Calculated properties

When CaCuBi (P4/nmm) is calculated with GGA-PBEsol, the formation energy is -0.48 eV per atom.
When Mg₃Au₂Zn₄ intermetallic (C2/m, no. 12) is calculated with r2SCAN meta-GGA, the formation energy is -0.27 eV per atom.
We ran HSE06 hybrid DFT on SrAg₅Se₄ (strontium silver selenide) (Immm, no. 71) (remark: doubtful: it includes the strain energy of another functional's geometry) and found that its formation energy is -0.51 eV per atom.
We ran GGA-PBEsol on Ti₉AlGa₅ intermetallic (Cm, no. 8) and found that its formation energy is -0.39 eV per atom.
When Cd4AsSe2I (I-42m) is calculated with DFT-LDA (remark: doubtful: it includes the strain energy of another functional's geometry), the formation energy is -0.42 eV per atom.
We ran r2SCAN+rVV10 on a sheet of ZrSnS4 (Pmn21) (1 layer) and found that its formation energy is -1.09 eV per atom.
We ran HSE06 hybrid DFT on Ba2PtSi (Amm2) (remark: doubtful: it includes the strain energy of another functional's geometry) and found that its formation energy is -0.72 eV per atom.
We ran MACE-MPA-0 (machine-learned potential) on Ni₂VP₃ (nickel vanadium phosphide) (Pmc2₁, no. 26) and found that its formation energy is -0.57 eV per atom.
When Ti₆NO (P3̄1c, no. 163) is calculated with DFT-LDA (remark: doubtful: it includes the strain energy of another functional's geometry), the formation energy is -1.47 eV per atom.
We ran r2SCAN meta-GGA on Ca₃Cu₇Mg₂ intermetallic (R3̄m, no. 166) and found that its formation energy is -0.06 eV per atom.
We ran r2SCAN meta-GGA on ZnCd₄S₄Te (R3m, no. 160) and found that its formation energy is -0.74 eV per atom.
When RuPt₄Pd intermetallic (P4/mmm, no. 123) is calculated with GGA-PBEsol, the formation energy is -0.03 eV per atom.
When MgZnGa intermetallic (P6̄m2, no. 187) is calculated with r2SCAN+D3(BJ), the formation energy is -0.12 eV per atom.
When MgScAg10 (Imm2) is calculated with r2SCAN meta-GGA, the formation energy is -0.09 eV per atom.
We ran r2SCAN meta-GGA on Hf₄Zr₂S₃ (hafnium zirconium sulfide) (P1̄, no. 2) and found that its formation energy is -1.19 eV per atom.
We ran MACE-MPA-0 (machine-learned potential) on Zr₆O₃N (R3, no. 146) and found that its formation energy is -1.97 eV per atom.
We ran BEEF-vdW on AgLiTl₂Br₂Cl₂ (Pmm2, no. 25) and found that its formation energy is -1.14 eV per atom.
When MgZn7SSe7 (Cm) is calculated with GGA-PBEsol, the formation energy is -0.75 eV per atom.
When MgYPd₅As₂ (magnesium yttrium palladium arsenide) (P4/mmm, no. 123) is calculated with MACE-MPA-0 (machine-learned potential), the formation energy is -0.73 eV per atom.
When Hf₃TaRh₂ intermetallic (P4/mmm, no. 123) is calculated with DFT-LDA (remark: doubtful: it includes the strain energy of another functional's geometry), the formation energy is -0.57 eV per atom.
When B₂CV₆ (R3̄, no. 148) is calculated with PET-MAD-S 1.6 (machine-learned potential), the formation energy is -0.35 eV per atom.
We ran GGA-PBEsol on Ti₄Ni₂O (titanium nickel oxide) (Fd3̄m, no. 227) and found that its formation energy is -1.13 eV per atom.
When GaAl₅P₄As₂ (Cm, no. 8) is calculated with DFT-LDA (remark: doubtful: it includes the strain energy of another functional's geometry), the formation energy is -0.52 eV per atom.
When V3Ru5 (Pbam) is calculated with r2SCAN+SOC, the formation energy is -0.29 eV per atom.
We ran r2SCAN meta-GGA on Al2SiO5 (Pnnm) and found that its formation energy is -3.21 eV per atom. As measured, it has a formation enthalpy of -3.358 eV/atom (298 K, NIST-JANAF thermochemical tables).
We ran optB88-vdW on CrCo3Te4Br4 (P1) (remark: doubtful: it includes the strain energy of another functional's geometry) and found that its formation energy is -0.40 eV per atom.
We ran rMS-RPBEl on Pb₃SeSTe (C2/c, no. 15) (remark: doubtful: it includes the strain energy of another functional's geometry) and found that its formation energy is -0.39 eV per atom.
When Ni₂Zr₂Ge₃ (nickel zirconium germanide) (Cmcm, no. 63) is calculated with HSE06 hybrid DFT (remark: doubtful: it includes the strain energy of another functional's geometry), the formation energy is -0.70 eV per atom.
When HCoOCl (P6₃mc, no. 186) is calculated with GGA-PBEsol, the formation energy is -0.74 eV per atom.
We ran r2SCAN+D3(BJ)-ATM+SOC on Ba₃NF₃ (P2₁/m, no. 11) (remark: doubtful: it includes the strain energy of another functional's geometry) and found that its formation energy is -2.91 eV per atom.
When Sr2HgAsSb (Cmc21) is calculated with HSE06 hybrid DFT, the formation energy is -0.97 eV per atom.
We ran PET-OMat-S (machine-learned potential) on Y₂Zn₂Pb intermetallic (P4/mbm, no. 127) and found that its formation energy is -0.43 eV per atom.